Computed values

tetragonal NbScO4 (I4_1/a, No. 88) by PBEsol → density 5.195 g/cm³, mean distance to the nearest neighbour 1.930 Å, lattice constant a 4.980 Å, lattice constant c 10.41 Å, mean distance from Sc to its 8 nearest neighbours 2.214 Å
fcc Ir (Fm-3m, No. 225), Pd_Ir defect, site fraction 1/27 by PBE → substitution energy 0.49 eV
cubic In2Pt (Fm-3m, No. 225), Mg_In defect, 6.25% Mg-doped by PBE → density of states within about 0.4 eV of the Fermi level 0.403 states/eV per atom
cubic ZnTe, (110) slab, film thickness 17.5 Å by HSE06@PBE → computed band gap 2.35 eV [lab value: bulk ZnTe (cubic, F-43m): band gap 2.26 eV (300 K)]
orthorhombic SnSi2Ge (Fmm2, No. 42) by PBEsol → bulk modulus 64 GPa
CoTe2 (P-3m1) by PBE+D2 → volume 22.8 Å³ per atom [lab value: CoTe2 (Pnnm): volume 21.60 Å³/atom (diffraction)]
monoclinic ZrHf4C5 (C2/m, No. 12) by PET-MAD-S 1.6 (machine-learned potential) → energy of formation -1.11 eV per atom
chalcopyrite Ga2PAs by GFN1-xTB (tight binding) → elastic constant C44 43.40 GPa, Poisson's ratio (Hill average) 0.275, Vickers hardness (empirical estimate) 5.094 GPa, longitudinal speed of sound in a polycrystal 4.970 km/s, transverse speed of sound in a polycrystal 2.770 km/s, elastic Debye temperature 322.1 K
trigonal AlGa3N4 (P3m1, No. 156), (11-20) slab, film thickness 7.9 Å by HSE06@PBE → computed band gap 3.20 eV [lab value: Al0.25Ga0.75N (alloy): optical gap 4.2 eV (film, nanostructure, 10 K, approximate absorption edge, waveguide layer in GaN quantum dot heterostructure, photoluminescence excitation)]
half-Heusler CoTiSb, neutral V_Ti defect, calculated in a cell of 24 atoms by r²SCAN+rVV10 → net spin moment of the cell 2 μB, largest spin moment on one atom 0.843 μB
NbWSi4 (P21/m), (010) surface, 4.6 Å film by PBEsol → surface energy 2.32 J/m²
trigonal PtZrS2Se2 (P-3m1, No. 164) by LDA → density of states within about 0.4 eV of the Fermi level 0.169 states/eV per atom